DFT results

r2SCAN predicts that Ga3AlSb4 (Cm) has a calculated band gap of 0.62 eV.
HSE06@PBE gives LuTaO4 (P-4m2) (at 5 GPa) a calculated band gap of 4.50 eV.
HSE06@PBE predicts that ZrSiC2 (P6_3mc) has a calculated band gap of 1.62 eV.
GW (G0W0 from PBE) gives rhombohedral perovskite LaAlO3 a calculated band gap of 5.83 eV. Measurements on it find a band gap of 5.6 eV (single crystal, optical measurement).
PBE predicts that Lu3NiGa5 (P-62m) (+1% uniaxial deformation along [0001]) has a calculated band gap of 0.00 eV.
B3LYP predicts that ordered Sc0.5Al0.5N (P-6m2) (sheared by +1.5% between the [1-100] and [0001] axes) has a calculated band gap of 3.52 eV.
r2SCAN gives RhPt (R-3m) (biaxially strained by +1.6% in the (0001) plane) a calculated band gap of 0.00 eV.
PBE+D3(BJ) gives WVS3Se (P3m1) (+1.6% biaxial strain in the (0001) plane, other dimensions held) a calculated band gap of 0.00 eV.